| crystal | space group | case | theory | remark | result | expt. |
|---|---|---|---|---|---|---|
| orthorhombic silver dicyanamide | Pnma | (100) in-plane biaxial strain of -1.2% | r2SCAN meta-GGA | - | hole mass (harmonic mean over directions) 1.195 m_e; energy relative to the unstrained cell 0.587 meV/atom; mean in-plane stress, positive in tension -0.266 GPa | - |
| trigonal GaAl4B3N8 | P3m1 | - | rev-vdW-DF2 | - | electron effective mass 0.79 electron masses | - |
| orthorhombic Fe2PtPd | Pmmm | - | EAM (force field) | without LO-TO splitting | highest zone-center phonon 244 cm⁻¹ | - |
| rhombohedral TaWZr2C4 | R-3m | - | N12 | - | volume 11.3 Å³ per atom | - |
| rhombohedral Be2Mg3Se2Te3 | R3m | - | B3LYP | - | calculated smallest direct gap 2.751 eV | - |
| monoclinic Y2C3N6 | C2/m | - | r2SCAN meta-GGA | - | electron effective mass 0.80 electron masses | - |
| rhombohedral Pt3Pd4 | R3 | - | PET-OMat-S (machine-learned potential) | - | elastic constant C44 37.41 GPa; Poisson's ratio (Hill average) 0.402; longitudinal speed of sound in a polycrystal 4.040 km/s; transverse speed of sound in a polycrystal 1.636 km/s; elastic Debye temperature 221.9 K | - |
| triclinic magnesium pyroarsenate | P-1 | - | DFT-LDA | - | calculated smallest direct gap 3.391 eV | - |
| rhombohedral MnB2GeO6 | R-3 | magnetic moments reversed on every other (10-10) plane | HISS | - | calculated band gap 6.47 eV | - |
| tetragonal NbMoAl6 | P4/mmm | - | WC | - | calculated band gap 0.00 eV | - |
| monoclinic Lu4Co2Sn5 | C2/m | - | MACE-MPA-0 (machine-learned potential) | - | lowest optical phonon at the zone centre (negative if imaginary) 42.00 cm⁻¹ | - |
| tetragonal Sc2PdSb3 | P-4m2 | - | SCAN+rVV10 | - | volume 22.3 Å³ per atom | - |
| cubic Ca6Cr2O | Fm-3m | - | DFT (PBEsol) | not the ground state | elastic constant C44 25.63 GPa; largest spin moment on one atom 4.426 μB; Poisson's ratio (Hill average) 0.289; longitudinal speed of sound in a polycrystal 4.669 km/s; transverse speed of sound in a polycrystal 2.546 km/s; elastic Debye temperature 281.8 K | - |
| tetragonal CoPt4Ni2Cu | P4mm | - | HSE06 hybrid DFT | - | density of states within about 0.2 eV of the Fermi level 0.349 states/eV per atom; spin polarisation near the Fermi level -33.33 %; largest spin moment on one atom 2.457 μB | - |
| Ti3S2Se2Te2 | P3m1 | - | rev-vdW-DF2 | - | formation energy -0.94 eV per atom | - |
| trigonal NbVI6 | P-31m | - | rev-vdW-DF2 | - | magnetic moment 0.28 μB per atom | - |
| monoclinic Mn5B2 | C2/c | under uniaxial strain of +1% in the [010] direction | HSE12s | doubtful: the result may owe much to the strain of another method's geometry | density of states within about 0.4 eV of the Fermi level 0.330 states/eV per atom; spin polarisation near the Fermi level -31.10 %; largest spin moment on one atom 3.422 μB | - |
| monoclinic HfZr3Ni2Ge2Si2 | Cm | - | DFT (PBEsol) | - | density of states within about 0.2 eV of the Fermi level 0.573 states/eV per atom | - |
| rhombohedral YRhH6 | R-3m | under uniaxial strain of -1% in the [0001] direction | HSE06 hybrid DFT | - | volume 8.1 Å³ per atom | - |
| CI4 | I-42m | +1.6% uniaxial strain along [110] | rev-vdW-DF2 | - | volume 36.3 Å³ per atom | - |
| zircon-type scandium vanadate | I4_1/amd | - | DFT (PBEsol) | - | calculated band gap 2.58 eV | optical gap 3.49 eV (77 K, lowest band of the luminescence excitation spectrum) |
| tetragonal Tl2NiSnTe4 | I-42m | - | Hartree-Fock | - | magnetic moment 0.00 μB per atom | - |
| tetragonal LaPd2Al2 | P4/nmm | - | DFT (PBEsol) | - | density of states within about 0.2 eV of the Fermi level 0.714 states/eV per atom | - |
| rhombohedral C6H12N3OP | R3m | at a pressure of 8 GPa | HSE12s | - | calculated smallest direct gap 5.811 eV; hole mass (harmonic mean over directions) 1.792 m_e | - |
| rhombohedral AgIn4I5 | R-3m | - | DFT (PBEsol) | doubtful | static dielectric constant 26.8 | - |
| monoclinic Si2H2Cl4 | P2_1/c | - | B3PW91 | - | calculated band gap 6.21 eV | - |
| HfFeCo4 | F-43m | - | PET-OMat-S (machine-learned potential) | - | formation energy -0.19 eV per atom | - |
| monoclinic CdMnS2 | Cm | - | DFT (PBEsol) | - | largest spin moment on one atom 3.987 μB | - |
| hexagonal Y3NiLiCuAl3 | P-62c | (0001) in-plane biaxial strain of +0.8% | DFT-LDA | - | density of states within about 0.4 eV of the Fermi level 0.808 states/eV per atom | - |
| trigonal Sr3Fe3Si2SbO14 | P321 | parallel (FM) spin order | r2SCAN meta-GGA | doubtful: the cell isn't fully relaxed | largest spin moment on one atom 3.740 μB | Sr3Fe3Si2SbO14 (P321): ordered moment 4.31 μB (for Fe, 1.8 K, neutron powder diffraction) |
| monoclinic In2Zr2Se3S3 | Pm | - | MACE-MPA-0 (machine-learned potential) | - | bulk modulus 28 GPa | - |
| hexagonal BaFe4O7 | P6_3/m | - | HSE12s | not the ground state | magnetic moment 1.67 μB per atom | - |